First-principles data

CdZn6S7 (R3m, #160) was studied in DFT-HSE06, where its calculated direct gap E_g,dir equals 2.759 eV.
Within vdW-DF3-opt1, ScPtNiSn (F-43m, #216) is found to have a mean atomic volume of 16 Å³ per atom.
Within DFT (LDA), AlSiCN (P3m1, #156) (+1.2% (0001) biaxial strain) is found to have a mean atomic volume of 10 Å³ per atom.
LaPd2PtAuAg (Cm, #8) was studied in DFT (LDA) (remark: doubtful: it includes the strain energy of another functional's geometry), where its mixing energy relative to LaPd2Pt2Ag and LaPd2Au2Ag in the Imm2 structure equals 2.775 meV per atom.
Within DFT-PBEsol, MoRu3Al2 (P4/mmm, #123) is found to have an elastic modulus C33 of 353.2 GPa, an elastic modulus C44 of 135.8 GPa, a VRH Poisson's ratio of 0.304, a polycrystalline longitudinal sound velocity of 6.499 km/s, a polycrystalline transverse sound velocity of 3.451 km/s and a Debye temperature from elastic constants of 481.1 K.
Rb3BAs2 (C2/c, #15) (shear strain of +1.8% between the [001] and [010] directions) was studied in DFT-PBEsol, where its static dielectric constant κ equals 9.
Within r2SCAN+rVV10, InSbGeTe4 (R3m, #160) (+1% (0001) biaxial strain) is found to have a mean atomic volume of 31 Å³ per atom.
CsLiMgS2 (I-4m2) was studied in TM, where its directional harmonic mean hole mass ⟨1/m_h*⟩⁻¹ equals 1.593 m₀.
Within DFT-r2SCAN, Ba3SrNb2O9 (P-3m1) (-1.5% biaxial strain in the (10-10) plane) (remark: without LO-TO splitting) is found to have a highest Γ-point phonon frequency of 843 1/cm.
CuMgPtSb (F-43m, #216) was studied in DFT-PBEsol, where its mean atomic volume equals 17 Å³ per atom.
Ba2Zr2AsP (Imma, #74) was studied in HSE03, where its electronic density of states near the Fermi level (within about 0.4 eV) equals 0.664 states/eV per atom.
Mg2BeHgZn2Te6 (C2, #5) was studied in DFT-HSE06, where its mean atomic volume equals 30 Å³ per atom.
Within DFT-r2SCAN, TiCr5 (C2/m) (-1.6% biaxial strain in the (010) plane) is found to have an electronic density of states near the Fermi level (within about 0.2 eV) of 0.619 states/eV per atom, an elastic strain energy of 6.875 meV per atom and an average in-plane normal stress (+ tensile, − compressive) of -5.628 GPa.
SrPbC4N4S4 (C2) was studied in DFT-HSE06, where its mean atomic volume equals 20 Å³ per atom.
NiV2Te4 (C2/m, #12) was studied in HSE12, where its mean atomic volume equals 21 Å³ per atom.
Within DFT-PBEsol, WMoPt2 (Pmm2) (remark: without LO-TO splitting) is found to have a highest Γ-point phonon frequency of 219 1/cm.
Within DFT-HSE06, Al3BNP3 (Cm) (at 2 GPa) is found to have a lowest optical phonon frequency at Γ (imaginary shown as negative) of 112.3 1/cm.
Within DFT-HSE06, Tl3VSe4 (I-43m, #217) is found to have an enthalpy of formation of -0.6 eV per atom.
Within rVV10, InSiS3 (P-31m) is found to have an incompressibility of 36 GPa.
CClN (Pmmn) (at 3 GPa) was studied in GW (G₀W₀@PBE), where its calculated energy gap equals 8.5 eV.
Within PET-OMat-S (machine-learned potential), CaCdLaAg (P4mm) is found to have an elastic modulus C44 of 21.72 GPa, a VRH Poisson's ratio of 0.292, a polycrystalline longitudinal sound velocity of 3.207 km/s, a polycrystalline transverse sound velocity of 1.738 km/s and a Debye temperature from elastic constants of 189.3 K.
Within mBEEF, Hf3TiRh2 (P4mm, #99) is found to have a mean atomic volume of 17 Å³ per atom.
Within GFN1-xTB (tight binding), 4H-carborundum (uniaxially strained by +1.6% along [11-20]) is found to have a mean atomic volume of 11 Å³ per atom. Measurements on unstrained SiC (51-layer polytype, R3m) find a volume of 10.34 Å³/atom (diffraction).
Within DFT-PBEsol, MoNi3 (Pm-3n) is found to have a mean atomic volume of 12 Å³ per atom. Measurements on MoNi3 (Pmmn) find a volume of 11.90 Å³/atom (diffraction).
Within DFT-PBEsol, Hf2Ge (I4/mcm, #140) (shear strain of +4.5% between the [001] and [110] directions) (remark: without LO-TO splitting) is found to have a highest Γ-point phonon frequency of 261 1/cm.
Sr3AlO (Pm-3m, #221) was studied in SevenNet-0 (machine-learned potential), where its lowest optical phonon frequency at Γ (imaginary shown as negative) equals 77.74 1/cm.
SrSnS2 (Pm) was studied in DFT-PBEsol (remark: doubtful: the gap is so narrow that the bands may be inverted), where its directional harmonic mean hole mass ⟨1/m_h*⟩⁻¹ equals 0.086 m₀.
LiRhF4 (Cmmm, #65) (uniaxially strained by +1.2% along [010]) was studied in DFT-PBEsol, where its lowest optical phonon frequency at Γ (imaginary shown as negative) equals 61.24 1/cm.
NbMo2Al (Ama2, #40) was studied in PET-MAD-S 1.6 (machine-learned potential), where its incompressibility equals 177 GPa.
Within DFT-PBEsol, dibarium stannate (P21/m, #11) is found to have an enthalpy of formation of -2.3 eV per atom.
Within DFT-r2SCAN, zirconium monogermanide (P63/mmc, #194) is found to have a phonon contribution to the basal-plane electrical resistivity at 300 K of 28.73 uOhm cm, a phonon-limited resistivity along the c axis at 300 K of 21.57 uOhm cm, a λ_ep of 0.233 and an electron MFP at 300 K of 11.87 nm. Measurements on ZrGe (Pnma) find a resistivity of 61.8 μΩ cm (298 K).
K2NaInI4 (P2/m) (+1.5% uniaxial strain along [010], other dimensions held) was studied in DFT-PBEsol, where its lowest optical phonon frequency at Γ (imaginary shown as negative) equals 25.44 1/cm, its mean high-frequency relative permittivity equals 3.797 and its long-wavelength index of refraction (isotropic average) equals 1.949.